Calculated properties

CdHg<sub>2</sub>Zn<sub>3</sub>O<sub>6</sub> (#8) / PET-OMat-S (machine-learned potential) / V/N: 15 A^3/atom
rutile TiO2 (P42/mnm) / GFN1-xTB (tight binding) / V/N: 9 A^3/atom [observed: volume 10.39 Å³/atom (300 K, diffraction)]